DFT results

hexagonal ordered Ba0.5Ca0.5As (P-6m2) | HSE06 hybrid DFT | shear modulus (Hill average): 25.52 GPa | Young's modulus (Hill average): 63.58 GPa | elastic constant C11: 75.94 GPa | elastic constant C12: 31.40 GPa | elastic constant C13: 20.55 GPa | elastic constant C33: 78.31 GPa
cubic ordered Mo0.25W0.75 (Fm-3m) | EAM (force field) | shear modulus (Hill average): 147.3 GPa | Young's modulus (Hill average): 378.4 GPa | energy of mixing from Mo and W in the Im-3m structure: 9.308 meV/atom | Poisson's ratio (Hill average): 0.284 | longitudinal speed of sound in a polycrystal: 5.373 km/s | transverse speed of sound in a polycrystal: 2.952 km/s
Zr2Ag2InSn3 (Fmmm) | PET-OMat-S (machine-learned potential) | shear modulus (Hill average): 27.61 GPa | Young's modulus (Hill average): 74.27 GPa | highest zone-centre vibration of the computed cell: 197.5 cm⁻¹ | energy of mixing from ZrAgIn2 and ZrAgSn2 in the P4/mmm structure: -10.91 meV/atom | Poisson's ratio (Hill average): 0.345 | longitudinal speed of sound in a polycrystal: 3.736 km/s
tetragonal Cs4RuO4 (I4/m) | DFT (PBEsol) (remark: not the ground state) | shear modulus (Hill average): 9.14 GPa | Young's modulus (Hill average): 24.30 GPa | elastic constant C11: 40.77 GPa | elastic constant C12: 13.70 GPa | elastic constant C13: 15.03 GPa | elastic constant C33: 43.97 GPa
monoclinic AlIn2N2Sb (Cm) | MACE-MPA-0 (machine-learned potential) (remark: doubtful: it relaxed to a cell whose proportions differ from the given one's by over 8%) | shear modulus (Hill average): 25.86 GPa | Young's modulus (Hill average): 70.41 GPa | Poisson's ratio (Hill average): 0.361 | longitudinal speed of sound in a polycrystal: 4.474 km/s | transverse speed of sound in a polycrystal: 2.086 km/s | elastic Debye temperature: 262.4 K
monoclinic Ir2Co5 (C2/m) | MACE-MPA-0 (machine-learned potential) | shear modulus (Hill average): 129.4 GPa | Young's modulus (Hill average): 326.5 GPa | Poisson's ratio (Hill average): 0.262 | longitudinal speed of sound in a polycrystal: 5.492 km/s | transverse speed of sound in a polycrystal: 3.120 km/s | elastic Debye temperature: 449.6 K
monoclinic ordered Mg0.5Cd0.5Te0.5S0.5 (Cm) | MACE-MPA-0+D3(BJ) (machine-learned potential) | shear modulus (Hill average): 13.69 GPa | Young's modulus (Hill average): 37.45 GPa | energy of mixing from MgCdTe2 and MgCdS2 in the Cm structure: 43.79 meV/atom | Poisson's ratio (Hill average): 0.367 | longitudinal speed of sound in a polycrystal: 3.901 km/s | transverse speed of sound in a polycrystal: 1.786 km/s
La3RhNi2Sn3 (P-62m) | SevenNet-0 (machine-learned potential) | shear modulus (Hill average): 24.13 GPa | Young's modulus (Hill average): 66.05 GPa | elastic constant C11: 100.3 GPa | elastic constant C12: 60.20 GPa | elastic constant C13: 82.05 GPa | elastic constant C33: 135.8 GPa
tetragonal Ag2ZnBr4 (P-42m) | PET-OMat-S+D3(BJ) (machine-learned potential) | shear modulus (Hill average): 3.99 GPa | Young's modulus (Hill average): 11.16 GPa | elastic constant C11: 22.59 GPa | elastic constant C12: 13.20 GPa | elastic constant C13: 19.62 GPa | elastic constant C33: 25.89 GPa
orthorhombic Sr3GeO (Imma) | MACE-MPA-0 (machine-learned potential) | shear modulus (Hill average): 28.35 GPa | Young's modulus (Hill average): 70.97 GPa | Poisson's ratio (Hill average): 0.252 | longitudinal speed of sound in a polycrystal: 4.346 km/s | transverse speed of sound in a polycrystal: 2.503 km/s | elastic Debye temperature: 280.0 K
rock-salt BaTe (Fm-3m) | HSE06 hybrid DFT | shear modulus (Hill average): 17.66 GPa | Young's modulus (Hill average): 44.35 GPa | elastic constant C11: 70.93 GPa | elastic constant C12: 9.88 GPa | elastic constant C44: 12.04 GPa | Poisson's ratio (Hill average): 0.256
monoclinic NiPd3Au3Al (C2/c) | EAM (force field) (remark: doubtful: it relaxed to a cell whose proportions differ from the given one's by over 8%) | shear modulus (Hill average): 39.84 GPa | Young's modulus (Hill average): 110.2 GPa | highest zone-centre vibration of the computed cell: 276.5 cm⁻¹ | energy of mixing from Pd4Au3Al and Ni4Au3Al in the I4/mmm structure: 6.925 meV/atom | Poisson's ratio (Hill average): 0.383 | longitudinal speed of sound in a polycrystal: 3.964 km/s
tetragonal YMnSiN (P4/nmm) | MACE-MPA-0 (machine-learned potential) | shear modulus (Hill average): 67.63 GPa | Young's modulus (Hill average): 174.1 GPa | elastic constant C11: 170.6 GPa | elastic constant C12: 106.2 GPa | elastic constant C13: 106.8 GPa | elastic constant C33: 276.8 GPa
monoclinic RbTlIn2I4 (P2/m) | PBEsol0+SOC | shear modulus (Hill average): 6.17 GPa | Young's modulus (Hill average): 16.39 GPa | Poisson's ratio (Hill average): 0.328 | longitudinal speed of sound in a polycrystal: 2.195 km/s | transverse speed of sound in a polycrystal: 1.111 km/s | elastic Debye temperature: 106.2 K
tetragonal Ga4NbVP2O16 (I-4) | PET-OMAD-S (machine-learned potential) | shear modulus (Hill average): 13.98 GPa | Young's modulus (Hill average): 32.19 GPa | highest zone-centre vibration of the computed cell: 1097 cm⁻¹ | energy of mixing from Ga2VPO8 and Ga2NbPO8 in the P-4 structure: -0.135 meV/atom | Poisson's ratio (Hill average): 0.152 | longitudinal speed of sound in a polycrystal: 3.408 km/s
monoclinic CuAuAgZn4 (P2/m) | PET-OMat-S (machine-learned potential) | shear modulus (Hill average): 23.73 GPa | Young's modulus (Hill average): 65.10 GPa | highest zone-centre vibration of the computed cell: 210.1 cm⁻¹ | Poisson's ratio (Hill average): 0.372 | longitudinal speed of sound in a polycrystal: 3.545 km/s | transverse speed of sound in a polycrystal: 1.602 km/s
orthorhombic ordered Mg0.5Hg0.5S (Pmn21) | DFT (PBEsol) | shear modulus (Hill average): 16.81 GPa | Young's modulus (Hill average): 45.99 GPa | highest zone-centre vibration of the computed cell: 347.6 cm⁻¹ | Poisson's ratio (Hill average): 0.368 | longitudinal speed of sound in a polycrystal: 4.004 km/s | transverse speed of sound in a polycrystal: 1.830 km/s
orthorhombic Ti3Co4Ge4 (Immm) | MACE-MPA-0 (machine-learned potential) | shear modulus (Hill average): 72.98 GPa | Young's modulus (Hill average): 192.6 GPa | Poisson's ratio (Hill average): 0.320 | longitudinal speed of sound in a polycrystal: 6.135 km/s | transverse speed of sound in a polycrystal: 3.160 km/s | elastic Debye temperature: 438.8 K
monoclinic Bi6Se2S4Te3 (Cm) | MACE-MPA-0+D3(BJ) (machine-learned potential) | shear modulus (Hill average): 16.89 GPa | Young's modulus (Hill average): 43.53 GPa | highest zone-centre vibration of the computed cell: 237.1 cm⁻¹ | energy of mixing from Bi2Se2Te and Bi2S2Te in the R3m structure: 1.917 meV/atom | Poisson's ratio (Hill average): 0.289
rhombohedral Ca2AuO2Cl (R-3m) | r2SCAN meta-GGA | shear modulus (Hill average): 22.82 GPa | Young's modulus (Hill average): 61.42 GPa | elastic constant C11: 104.2 GPa | elastic constant C12: 53.91 GPa | elastic constant C13: 40.57 GPa | elastic constant C33: 118.6 GPa
trigonal CdZn2S2Te (P3m1) | DFT (PBEsol) | shear modulus (Hill average): 23.70 GPa | Young's modulus (Hill average): 62.87 GPa | elastic constant C11: 96.74 GPa | elastic constant C12: 42.72 GPa | elastic constant C13: 39.03 GPa
tetragonal TlAlSe2 (I4/mcm) | DFT (PBEsol) | shear modulus (Hill average): 17.08 GPa | Young's modulus (Hill average): 43.86 GPa | elastic constant C11: 50.84 GPa | elastic constant C12: 20.44 GPa | elastic constant C13: 18.83 GPa | elastic constant C33: 97.20 GPa
Cd5Zn2Se7 (R3m) | MACE-MPA-0 (machine-learned potential) | shear modulus (Hill average): 14.72 GPa | Young's modulus (Hill average): 39.62 GPa | elastic constant C11: 65.98 GPa | elastic constant C12: 31.85 GPa | elastic constant C13: 28.01 GPa | elastic constant C33: 77.47 GPa
rhombohedral Mo3Si4C7 (R3m) | PET-OMat-S (machine-learned potential) | shear modulus (Hill average): 81.88 GPa | Young's modulus (Hill average): 216.9 GPa | elastic constant C11: 328.6 GPa | elastic constant C12: 136.4 GPa | elastic constant C13: 124.9 GPa | elastic constant C33: 439.0 GPa
rock-salt VN (Fm-3m) | SevenNet-l3i5 (machine-learned potential) | shear modulus (Hill average): 40.35 GPa | Young's modulus (Hill average): 116.2 GPa | elastic constant C11: 544.8 GPa | elastic constant C12: 216.5 GPa | elastic constant C44: 6.77 GPa | Poisson's ratio (Hill average): 0.441; vs experiment: shear modulus 142 GPa (NaCl type), Young's modulus 357 GPa (NaCl type); VN (Fm-3m): C11 533 GPa (film, line-focus acoustic microscopy), C12 135 GPa (film, line-focus acoustic microscopy), Poisson's ratio 0.256 (film, VRH average of measured elastic constants); VN (cubic, Fm-3m): C44 138 GPa (epitaxial single-crystal film on MgO(001), 1.2 um thick, SAW velocity directional variation)
monoclinic SrTlO2Br (P21/m) | MACE-MPA-0 (machine-learned potential) | shear modulus (Hill average): 10.13 GPa | Young's modulus (Hill average): 27.47 GPa | Poisson's ratio (Hill average): 0.355 | longitudinal speed of sound in a polycrystal: 2.933 km/s | transverse speed of sound in a polycrystal: 1.389 km/s | elastic Debye temperature: 158.0 K
tetragonal BeGeSb2 (I-42d) | DFT (PBEsol) | shear modulus (Hill average): 36.93 GPa | Young's modulus (Hill average): 91.28 GPa | elastic constant C11: 93.42 GPa | elastic constant C12: 40.81 GPa | elastic constant C13: 38.88 GPa | elastic constant C33: 94.44 GPa
orthorhombic SrCa5HfO8 (Immm) | MACE-MPA-0 (machine-learned potential) | shear modulus (Hill average): 65.46 GPa | Young's modulus (Hill average): 161.1 GPa | highest zone-centre vibration of the computed cell: 586.6 cm⁻¹ | energy of mixing from Sr6HfO8 and Ca6HfO8 in the Fm-3m structure: 14.24 meV/atom | Poisson's ratio (Hill average): 0.231 | longitudinal speed of sound in a polycrystal: 6.587 km/s
orthorhombic ScPdP (Pnma) | MACE-MPA-0 (machine-learned potential) | shear modulus (Hill average): 67.15 GPa | Young's modulus (Hill average): 174.2 GPa | Poisson's ratio (Hill average): 0.297 | longitudinal speed of sound in a polycrystal: 6.078 km/s | transverse speed of sound in a polycrystal: 3.267 km/s | elastic Debye temperature: 430.6 K
orthorhombic ordered FrBr0.8I0.2 (Immm) | DFT (PBEsol) | shear modulus (Hill average): 5.00 GPa | Young's modulus (Hill average): 13.12 GPa | Poisson's ratio (Hill average): 0.312 | longitudinal speed of sound in a polycrystal: 1.901 km/s | transverse speed of sound in a polycrystal: 0.994 km/s
trigonal ordered Al0.25Ga0.75SF (P3m1) | PET-MAD-S 1.6+D3(BJ) (machine-learned potential) | shear modulus (Hill average): 21.58 GPa | Young's modulus (Hill average): 54.43 GPa | elastic constant C11: 100.7 GPa | elastic constant C12: 36.14 GPa | elastic constant C13: 17.87 GPa | elastic constant C33: 39.90 GPa
hexagonal Hf6InPb (P-6m2) | SevenNet-0 (machine-learned potential) | shear modulus (Hill average): 8.60 GPa | Young's modulus (Hill average): 25.12 GPa | highest zone-centre vibration of the computed cell: 120.0 cm⁻¹ | Poisson's ratio (Hill average): 0.461 | longitudinal speed of sound in a polycrystal: 3.022 km/s | transverse speed of sound in a polycrystal: 0.813 km/s